## Cu3VSe4 in I-43m
r²SCAN results
volume: 18.0 Å³/atom

## B2NAs in P-4m2, +3% uniaxial strain along [110]
PBE results
volume: 9.9 Å³/atom

## soda niter (sodium nitrate)
PET-OMAD-S (machine-learned potential) results
shear modulus (Hill average): 15.28 GPa
Young's modulus (Hill average): 38.85 GPa
elastic constant C11: 60.12 GPa
elastic constant C12: 21.46 GPa
elastic constant C13: 17.33 GPa
elastic constant C33: 33.73 GPa
expt.: shear modulus 12 GPa (nitratine, single crystal, 298 K, isotropic average), C11 56.8 GPa (by ultrasonic pulse echo, on a single crystal), C12 18.9 GPa (nitratine, single crystal, 298 K), C13 19.3 GPa (nitratine, single crystal, 298 K), C33 37.4 GPa (soda niter, single crystal, 298 K)

## CaCP₂ in R3̄m, #166
PET-OMat-S (machine-learned potential) results
elastic constant C44: 3.28 GPa
Poisson's ratio (Hill average): 0.403
longitudinal speed of sound in a polycrystal: 4.648 km/s
transverse speed of sound in a polycrystal: 1.870 km/s
elastic Debye temperature: 209.0 K

## hexagonal zinc metatitanate
PBE results
formation energy: -2.36 eV/atom
expt.: formation enthalpy -309.1 kcal/mol, or -2.681 eV/atom (298 K)

## Pt3Ga in I4/mcm
PBE results
formation energy: -0.45 eV/atom
expt.: Pt3Ga (Pm-3m): formation enthalpy -165 kJ/mol (powder, direct synthesis calorimetry at 1373 K)

## NaNbO₂ in P6₃/mmc, #194
PBEsol results
shear modulus (Hill average): 108.4 GPa
Young's modulus (Hill average): 265.1 GPa
elastic constant C11: 384.3 GPa
elastic constant C12: 112.9 GPa
elastic constant C13: 55.39 GPa

## CaGaSiH in P3m1, #156, biaxially strained by +1.5% in the (0001) plane
PBEsol results
remark: doubtful
mean distance to the nearest neighbour: 2.081 Å
strain normal to the (0001) plane: -1.000 %

## Ta₃VC₄ in Cmmm, #65
r²SCAN results
elastic Debye temperature: 639.5 K

## HfZrN₂ in P6̄m2, #187
LDA results
remark: doubtful: it includes the strain energy of another functional's geometry
formation energy: -2.37 eV/atom

## PtCuAl3 in P3m1, on the lattice of CoCuAl3
PBEsol results
resistivity times mean free path, ρλ (along c): 17.65 10⁻¹⁶ Ω m²

## L12 AuCu₃
PBEsol results
elastic constant C44: 80.15 GPa
Poisson's ratio (Hill average): 0.352
longitudinal speed of sound in a polycrystal: 4.425 km/s
transverse speed of sound in a polycrystal: 2.116 km/s
elastic Debye temperature: 302.8 K
expt.: C44 66.3 GPa (fcc, single crystal, ordered), Debye temperature 284 K